Simulation summary

Task: estimate the r2SCAN result for β-CuSe.
Answer: average volume per atom 20 Å3/atom
When CuSe (P63/mmc) is measured, the volume is 19.31 Å³/atom (diffraction).

Task: estimate the optB88-vdW result for HfSSe in R3m.
Answer: average volume per atom 24 Å3/atom

Task: estimate the GFN1-xTB (tight binding) result for GaAlP2 in P3m1.
Answer: average volume per atom 22 Å3/atom

Q: What does PBEsol give for monoclinic NiP2 in C2/c?
A: The average volume per atom is 14 Å3/atom.
Experimentally, it has a volume of 14.59 Å³/atom (diffraction).

Q: What does PBE give for O6SnSr2Zr in I4/m?
A: The average volume per atom is 14 Å3/atom.

Task: estimate the BLYP result for Co2OS in P-6m2 (at 10 GPa).
Answer: average volume per atom 10 Å3/atom

Task: estimate the PET-OMAD-S (machine-learned potential) result for GeMoSi in I4mm.
Answer: average volume per atom 14 Å3/atom

Q: What does GFN1-xTB (tight binding) give for Al6AsP5 in P-4m2 (at 1 GPa)?
A: The average volume per atom is 21 Å3/atom.

Q: What does GFN1-xTB (tight binding) give for Ge5Si10Sn in P1?
A: The average volume per atom is 23 Å3/atom.

Q: What does LDA give for SnS in F-43m?
A: The average volume per atom is 32 Å3/atom.
Experiment gives SnS (Pnma) a volume of 24.31 Å³/atom (diffraction).

Q: What does PET-OMAD-S (machine-learned potential) give for Ag6InZn in P4/mmm?
A: The average volume per atom is 17 Å3/atom.

Task: estimate the PET-OMat-S+D3(BJ) (machine-learned potential) result for S7SeSn3Ti in P3m1 (-2.4% uniaxial strain along [1-100]).
Answer: average volume per atom 22 Å3/atom

Task: estimate the PET-MAD-S 1.6 (machine-learned potential) result for ZrTi2PdSi4 in Pm (+3% uniaxial strain along [010]).
Answer: average volume per atom 16 Å3/atom

Task: estimate the MACE-MPA-0 (machine-learned potential) result for InSe in Pnnm (remark: doubtful: it relaxed to a cell whose proportions differ from the given one's by over 8%).
Answer: average volume per atom 29 Å3/atom

Task: estimate the PBEsol result for Ba2O6TiZr in P4/mmm.
Answer: average volume per atom 14 Å3/atom

Task: estimate the PET-OMat-S (machine-learned potential) result for HfO8Ti2W in Cmm2.
Answer: average volume per atom 12 Å3/atom

Q: What does PBE give for GeNi2Pt2Si3 in Pm?
A: The average volume per atom is 14 Å3/atom.

Q: What does SevenNet-l3i5 (machine-learned potential) give for AsBi3O7 in P-1 (+1% biaxial strain in the (001) plane)?
A: The average volume per atom is 15 Å3/atom.

Q: What does SevenNet-l3i5 (machine-learned potential) give for ε-FeSi in P2_13 (+2% biaxial strain in the (111) plane)?
A: The average volume per atom is 11 Å3/atom.

Q: What does PBE give for C7Ta4Ti2W in Cm (-1.6% biaxial strain in the (001) plane)?
A: The average volume per atom is 11 Å3/atom.

Task: estimate the LDA result for ZrSnO4 in P-3m1 (+1.5% biaxial strain in the (0001) plane).
Answer: average volume per atom 13 Å3/atom

Q: What does PET-OMAD-S (machine-learned potential) give for AuBi2Cu5Sn4 in Cm (-0.75% biaxial strain in the (001) plane)?
A: The average volume per atom is 20 Å3/atom.

Q: What does PBE give for K4AgAuBi2 in C2/m (+1% biaxial strain in the (100) plane)?
A: The average volume per atom is 37 Å3/atom.

Task: estimate the PBE result for O3PbZr in Amm2.
Answer: average volume per atom 15 Å3/atom
Experiment gives O3PbZr (Amm2) a volume of 14.36 Å³/atom (diffraction).

Q: What does PBE+D3(BJ) give for W3MoSe8 in Pmm2?
A: The average volume per atom is 20 Å3/atom.

Task: estimate the PET-OMat-S (machine-learned potential) result for AsGaInSb in Pmm2.
Answer: average volume per atom 30 Å3/atom

Q: What does optB86b-vdW give for Co2Ag2AlAs in P3m1 (+1.5% uniaxial strain along [0001])?
A: The average volume per atom is 15 Å3/atom.

Task: estimate the PET-OMat-S (machine-learned potential) result for Al2InN6Sc3 in C2 (-3% uniaxial strain along [001]).
Answer: average volume per atom 11 Å3/atom

Q: What does PET-OMat-S (machine-learned potential) give for C2SiTa in Pm?
A: The average volume per atom is 12 Å3/atom.

Q: What does LDA give for InN?
A: The average volume per atom is 15 Å3/atom.
Experiment gives InN (P63mc) a volume of 15.39 Å³/atom (diffraction).

Q: What does r2SCAN give for GaIn3Sb4 in R3m?
A: The average volume per atom is 34 Å3/atom.

Task: estimate the PBE+U result for LiBiCrO4 in P4322.
Answer: average volume per atom 13 Å3/atom